First-principles data

Formula  Symmetry  System  experimental value  Theory  Mean atomic volume [Å3/atom]
Fe6Ti4O15  P-1  -  -  r²SCAN+U  10.5
Gd2Os3Al  P63/mmc  -  -  r²SCAN  18.3
Li2NiW2O8  P-1  -  volume = 10.34 Å³/atom (diffraction)  r²SCAN+U  10.3
Cu3SbTe4  C2/m  -  -  r²SCAN+rVV10  23.4
Cd3Te2S  Cc  -  -  r²SCAN  31.6
Na3Mg2SbS6  C2/m  -  -  HSE  20.1
Ti2Nb3B6  Cmmm  -  -  r²SCAN  10.5
ScNi3Si2  Pmmn  -  -  r²SCAN  13.0
Ca3InN3  P63/m  -  -  r²SCAN  17.2
Sr3V2O8  R-3  no spin  Sr3V2O8 (R-3m): volume = 14.10 Å³/atom (diffraction)  r²SCAN+rVV10  13.9
Na2Tl3Cd2Te5  C2/m  -  -  r²SCAN+rVV10  31.8
Cs2Li3GaO4  Ibam  -  -  HSE  14.9
ScNbN2  P63/mmc  -  -  r²SCAN  10.8
Li2ZrTeO6  R3  -  volume = 10.70 Å³/atom (diffraction)  PBE0  10.7
ordered InSb0.75As0.25  I-42m  -  -  r²SCAN+rVV10  32.9
ScTcSn4  I4/mcm  -  -  r²SCAN  22.2
TiGeSb  P4/nmm  -  volume = 18.76 Å³/atom (295 K, diffraction)  r²SCAN+rVV10  18.6
kusachiite (Bi2CuO4)  -  -  volume = 15.04 Å³/atom (diffraction)  r²SCAN  15.1
Li3NbS4  P-43m  -  -  r²SCAN  27.9
NiZnAl4  I4/mcm  -  -  r²SCAN  15.0
PbGe2I6  P-31m  -  -  HSE06+D3  36.2
Sr3Pt4Cd7  C2/m  -  -  r²SCAN  23.2
InSe3  P1  -  -  rev-vdW-DF2  28.8
Zn3Zr2O7  Cmc21  -  -  HSE  11.5